DFT results

CdHgZn₂Te₄ (P4̄2m, no. 111) was studied in CAM-B3LYP, where its calculated E_g^dir equals 3.520 eV.
KMgP (P4/nmm, no. 129) was studied in M05, where its calculated E_g^dir equals 3.493 eV.
Al₆P₅As (C222, no. 21) (uniaxial [010] strain of +2.4%, laterally clamped) was studied in HSE06, where its calculated E_g^dir equals 2.195 eV.
gallium orthoniobate (C2/m, no. 12) was studied in HSE06, where its calculated E_g^dir equals 5.427 eV.
Within HSE12, Cs2Ba2AsSb (P4mm) (at 1 GPa) is found to have a calculated E_g^dir of 1.871 eV.
SrCdBiF (P4/nmm, no. 129) (+1% uniaxial deformation along [110]) was studied in PBEsol, where its calculated E_g^dir equals 0.403 eV.
Within WC, Cs₂Sn₂Cl₅I (Amm2, no. 38) (+2% biaxial strain parallel to (001)) is found to have a calculated E_g^dir of 1.437 eV.
Within HSE06+D3, vanadium(V) fluoride (P4/n, no. 85) (external pressure of 6 GPa) (remark: doubtful: two programs disagree under rVV10) is found to have a calculated E_g^dir of 5.386 eV.
CsH₂I (Pmmn, no. 59) was studied in DSH, where its calculated E_g^dir equals 7.316 eV.
Within HISS+SOC, BeZn₂Te₃ (Imm2, no. 44) is found to have a calculated E_g^dir of 2.931 eV.
NaRa₂O₆Br (Fm3̄m, no. 225) (with the lattice vectors of NaRa₂O₆I) was studied in HSE06, where its calculated E_g^dir equals 2.679 eV.
Within evGW@r²SCAN, K₂ZnPbO₄ (P2/m, no. 10) (with the lattice vectors of K₂CdPbO₄) is found to have a calculated E_g^dir of 2.705 eV.
BaSr₃O₄ (Pm3̄m, no. 221) (+2% biaxial strain parallel to (001)) was studied in HSE06, where its calculated E_g^dir equals 3.758 eV, its elastic strain energy equals 7.358 meV/atom and its mean in-plane normal stress in the tension-positive convention equals 3.074 GPa.
Within PBE0, LaCoH₆ (R3̄m, no. 166) ((0001) biaxial strain, ε_∥ = -1.5%, ε_⊥ = 0) is found to have a calculated E_g^dir of 4.092 eV.
Within AM05, Ag₂Ga₂STe₃ (C2, no. 5) is found to have a calculated E_g^dir of 0.411 eV.
Within r²SCAN+rVV10, Zn2SnSiO6 (R3) is found to have a calculated E_g^dir of 3.264 eV.
VRhSn (F4̄3m, no. 216) (with the lattice vectors of TaRhSn) was studied in HSE06, where its calculated E_g^dir equals 1.564 eV.
Within HSE06, CuPN2 (I-42d) is found to have a calculated E_g^dir of 3.687 eV.
Within HSE06, ZnAlBO₄ (I4̄, no. 82) (external pressure of 12 GPa) is found to have a calculated E_g^dir of 6.721 eV.
Within HSE06+D3(BJ), BiAsTe3 (Cm) is found to have a calculated E_g^dir of 0.516 eV and a hole eff. mass (directional harmonic avg.) of 0.165 m0.
Within HSE06, NaMgBiO₄ (I4̄, no. 82) (external pressure of 20 GPa) is found to have a calculated E_g^dir of 2.025 eV.
K2MgH4 (I4/mmm) was studied in LDA, where its calculated E_g^dir equals 3.554 eV.
Within r2SCAN, LiGaSeS (I2₁2₁2₁, no. 24) is found to have a calculated E_g^dir of 3.149 eV.
In experiments on BN (hexagonal (layered), P63/mmc), the smallest direct gap is 6.42 eV (film, 300 K, photocurrent excitation spectroscopy). Within HSE06, hexagonal boron nitride (+2.4% uniaxial deformation along [11̄00]) is found to have a calculated E_g^dir of 5.828 eV.